Calculated properties

InRu₂Ge [P4/mmm]; r²SCAN; bulk modulus B0: 200 GPa
CoLiK₂F₆ [Immm]; r²SCAN+U; bulk modulus B0: 56 GPa
AuTa₄SiC₂ [P6̄m2]; r²SCAN; bulk modulus B0: 234 GPa
PdN₂F₃ [C2/m]; r²SCAN+rVV10; bulk modulus B0: 23 GPa
Mn₅P₄ [I4/m]; r²SCAN; bulk modulus B0: 44 GPa
La2Pd2Al3 [C2/m]; r²SCAN; bulk modulus B0: 83 GPa
GeTe₂O₆ [P2₁/c]; r²SCAN; bulk modulus B0: 39 GPa
C₁₂H₁₀BrNO [P1̄]; r²SCAN+rVV10; bulk modulus B0: 12 GPa
SnScAuSeS₂ [Cmcm]; r²SCAN; bulk modulus B0: 51 GPa
Ru₄CoSc₅ [P4/mmm]; r²SCAN; bulk modulus B0: 139 GPa
ZnAg₂F₆ [P2₁/c]; r²SCAN; bulk modulus B0: 47 GPa
Sn₂GaY₆ [P6̄2m]; r²SCAN; bulk modulus B0: 62 GPa
Hg₂Tl₅I₄Br₅ [I4/mcm]; r²SCAN+rVV10; bulk modulus B0: 21 GPa
Ga₅Ba₅Ge [P6̄m2]; r²SCAN; bulk modulus B0: 33 GPa
Fe₂Sb₃Se [Pm]; r²SCAN; bulk modulus B0: 63 GPa
SnInF₃ [Cm]; r²SCAN+rVV10; bulk modulus B0: 11 GPa
zinc orthostannate [Cmmm]; r²SCAN; bulk modulus B0: 169 GPa [experiment: Zn2SnO4 (inverse cubic spinel, Fd-3m): bulk modulus = 150 GPa (300 K, high-pressure synchrotron powder XRD)]
Zn₄Sr [I4/mmm]; r²SCAN; bulk modulus B0: 56 GPa
GaNb₅P₂ [I4/mcm]; r²SCAN; bulk modulus B0: 195 GPa
In₃Pd₂Sr₂ [C2/m]; r²SCAN; bulk modulus B0: 55 GPa
Pt₂Rh₂Mo [C2/m]; r²SCAN; bulk modulus B0: 285 GPa
Bi₂La₄SbP [P2/m]; r²SCAN+rVV10; bulk modulus B0: 59 GPa
Al₃RuY₃Si₂ [P6̄2m]; r²SCAN; bulk modulus B0: 100 GPa
Sn2VF6 [C2/m]; r²SCAN+U+rVV10; bulk modulus B0: 34 GPa
Ga₃MnZr₄ [Pmm2]; r²SCAN; bulk modulus B0: 111 GPa
Mg2Rh3Zn [Cmmm]; r²SCAN; bulk modulus B0: 146 GPa
CaRu2As2 [I4/mmm]; r²SCAN; bulk modulus B0: 104 GPa
Pd5AlTe [P4/mmm]; r²SCAN; bulk modulus B0: 142 GPa
IrMoTa₂ [Fm3̄m]; r²SCAN; bulk modulus B0: 271 GPa
Cs₂GeP₄O₁₃ [P1̄]; r²SCAN; bulk modulus B0: 33 GPa
Hf6CoIn2 [P-62m]; r²SCAN; bulk modulus B0: 118 GPa
Sc3TaRh4 [P4/mmm]; r²SCAN; bulk modulus B0: 142 GPa